{"compound": "MgNbRuNi", "space_group": "F4̄3m", "method": "r2SCAN", "volume [Å³ per atom]": 15}
{"compound": "ZrTi₂AgN", "space_group": "P4/mmm", "method": "LDA", "volume [Å³ per atom]": 15}
{"compound": "rhombohedral WS₂", "method": "rVV10", "volume [Å³ per atom]": 19, "measured": "volume = 17.74 Å³/atom (diffraction)"}
{"compound": "ZnAu₂F₈", "space_group": "C2/m", "method": "BEEF-vdW", "volume [Å³ per atom]": 15, "measured": "ZnAu2F8 (P21/c): volume = 14.07 Å³/atom (diffraction)"}
{"compound": "WMnFeAl", "space_group": "F4̄3m", "system": "+1% (001) biaxial strain", "method": "SevenNet-0 (machine-learned potential)", "volume [Å³ per atom]": 13}
{"compound": "Ba₃Bi₂", "space_group": "P3̄m1", "method": "PET-OMAD-S (machine-learned potential)", "volume [Å³ per atom]": 45}
{"compound": "CdZn₃SeTe₃", "space_group": "R3m", "system": "at 4 GPa", "method": "BEEF-vdW", "volume [Å³ per atom]": 28}
{"compound": "Y₂NBi", "space_group": "P4/nmm", "system": "-1% (110) biaxial strain", "method": "HSE06", "volume [Å³ per atom]": 23}
{"compound": "Ga2In2As3Sb", "space_group": "Fmm2", "method": "HISS", "volume [Å³ per atom]": 27}
{"compound": "SrCaO₂", "space_group": "I4₁/amd", "method": "r²SCAN+D3(BJ)-ATM", "volume [Å³ per atom]": 15}
{"compound": "CsNa₂Bi", "space_group": "Pmmn", "method": "r2SCAN", "volume [Å³ per atom]": 41}
{"compound": "La₂AlSi", "space_group": "Amm2", "method": "r2SCAN", "volume [Å³ per atom]": 28}
{"compound": "B1 PbSe", "method": "rVV10", "volume [Å³ per atom]": 30, "measured": "volume = 28.71 Å³/atom (diffraction)"}
{"compound": "VGa", "space_group": "Cmcm", "system": "+0.75% (001) biaxial strain", "method": "r2SCAN", "volume [Å³ per atom]": 14}
{"compound": "PNO", "space_group": "Cc", "system": "+2% biaxial strain in the (001) plane", "method": "PET-OMat-S+D3(BJ) (machine-learned potential)", "volume [Å³ per atom]": 13}
{"compound": "La2AuAg3", "space_group": "Pmm2", "system": "at 1 GPa", "method": "r2SCAN", "volume [Å³ per atom]": 24}
{"compound": "TiIr₂Ga", "space_group": "Fm3̄m", "method": "HSE12", "volume [Å³ per atom]": 14}
{"compound": "M'-LuTaO4", "space_group": "P2/c", "system": "-1.2% biaxial strain in the (100) plane", "method": "PBEsol", "volume [Å³ per atom]": 12, "measured": "unstrained LuTaO4 (P2/c): volume = 11.92 Å³/atom (diffraction)"}
{"compound": "SrMgAl₄", "space_group": "P6/mmm", "system": "-2% uniaxial strain parallel to [112̄0]", "method": "r2SCAN", "remark": "doubtful: the k-mesh, or the interpolation on it, may be too coarse", "volume [Å³ per atom]": 22}
{"compound": "In₅AlAs₂Sb₄", "space_group": "P3m1", "system": "+1% (0001) biaxial strain", "method": "MACE-MPA-0 (machine-learned potential)", "volume [Å³ per atom]": 33}
{"compound": "Ag₄LiI₅", "space_group": "R3̄m", "method": "GFN1-xTB (tight binding)", "volume [Å³ per atom]": 28}
{"compound": "LaRuRh₂B", "space_group": "P4/mmm", "method": "MACE-MPA-0 (machine-learned potential)", "volume [Å³ per atom]": 16}
{"compound": "LaScO₃", "space_group": "P6₃/mmc", "method": "r²SCAN+rVV10", "volume [Å³ per atom]": 15, "measured": "LaScO3 (Pnma): volume = 13.31 Å³/atom (diffraction)"}
{"compound": "Al₂B₃N₅", "space_group": "I4̄m2", "system": "at 10 GPa", "method": "rMS-RPBEl", "volume [Å³ per atom]": 7}